[HSE] cubic La3Ag3Bi4 [I-43d, no. 220]: computed band-gap energy = 0.75 eV
[GGA-PBEsol] tetragonal MnNi2Ga [P4/mmm, no. 123]: D(E) averaged from about 0.2 eV below to about 0.2 eV above EF = 0.500 states/eV per atom, mean Fermi velocity ⟨vF⟩ = 3.442 10⁵ m/s, spin polarization P close to the Fermi level = -39.22 %, largest local spin magnetic moment μ_spin = 3.300 μB, magnetocrystalline anisotropy energy (positive for an easy axis) = -0.022 meV/atom, MAE per unit volume (positive for easy-axis anisotropy) = -0.297 MJ/m³; vs experiment: MnNi2Ga (L2_1, Fm-3m): ordered moment 3.86 μB (for Mn); MnNi2Ga (martensite): magnetic anisotropy constant 0.117 MJ/m³ (single crystal, uniaxial constant Ku, martensite phase)
[r²SCAN+D3(BJ)] TiNbMo2S8 [P-6m2]: D(E) averaged from about 0.4 eV below to about 0.4 eV above EF = 0.309 states/eV per atom
[optB88-vdW] Au5Zn4Al [P4/mmm]: D(E) averaged from about 0.2 eV below to about 0.2 eV above EF = 0.236 states/eV per atom
[r²SCAN] rhombohedral cesium iodate [R3m, no. 160], -2.4% biaxial strain in the (0001) plane (remark: doubtful: two programs disagree under PBEsol): mean distance to the closest neighbouring atom = 2.090 Å, shortest O–neighbor distance in the first coordination shell = 1.813 Å, first-shell O bond distance (max.) = 1.813 Å
[WC] BaSrIn2 [R3m]: softest optical mode frequency at q = 0 (negative if unstable) = 73.13 cm^-1
[rev-vdW-DF2] rhombohedral PAt3 [R-3, no. 148], on the lattice of AsAt3: mean distance to the closest neighbouring atom = 2.725 Å, average P-site bond length (6 nearest neighbors) = 2.959 Å
[PET-OMAD-S (machine-learned potential)] Pt3AuGa4 [P4/mmm] (remark: doubtful: it relaxed to a cell whose proportions differ from the given one's by over 8%): isotropic shear modulus μ (Hill approximation) = 16.26 GPa, E_Hill = 47.10 GPa, C11 = 167.6 GPa, C12 = 140.5 GPa, C13 = 130.2 GPa, C33 = 263.4 GPa
[GGA-PBEsol] tetragonal In4Ga2Sb3As3 [P-4m2, no. 115]: isotropic shear modulus μ (Hill approximation) = 24.44 GPa, E_Hill = 63.24 GPa, C11 = 85.77 GPa, C12 = 27.38 GPa, C13 = 39.72 GPa, C33 = 75.04 GPa
[HSE] tetragonal VHfS4 [I-4, no. 82], spins alternating (110) planes: computed band-gap energy = 1.83 eV
[r²SCAN] orthorhombic TaVAl6 [Cmmm, no. 65], -1% biaxial strain in the (010) plane: V/N = 14.8 A^3/atom
[r²SCAN+D3(BJ)-ATM] triclinic C8H10ClNO [P-1, no. 2]: enthalpy of formation = -0.29 eV per atom
[DFT-LDA] hexagonal niobium monosulfide [P-6m2, no. 187], +0.75% biaxial strain in the (0001) plane: V/N = 15.0 A^3/atom; vs experiment: unstrained NbS (P-6m2): volume 15.55 Å³/atom (diffraction)
[HSE] tetragonal TaCu2In [P4/mmm, no. 123]: computed band-gap energy = 0.00 eV
[PET-OMat-S (machine-learned potential)] rhombohedral Fe2CoMn3Ni2 [R3m, no. 160]: C44 = 85.30 GPa, ν (Hill average) = 0.052, longitudinal sound velocity vl (polycrystalline) = 4.809 km s⁻¹, speed of sound (shear waves, polycrystal) = 3.306 km s⁻¹, Debye temperature from elastic constants = 485.5 K
[optB88-vdW] bcc strontium, +1.5% biaxial strain in the (111) plane: V/N = 53.0 A^3/atom; vs experiment: unstrained Sr (Fm-3m): volume 56.32 Å³/atom (diffraction)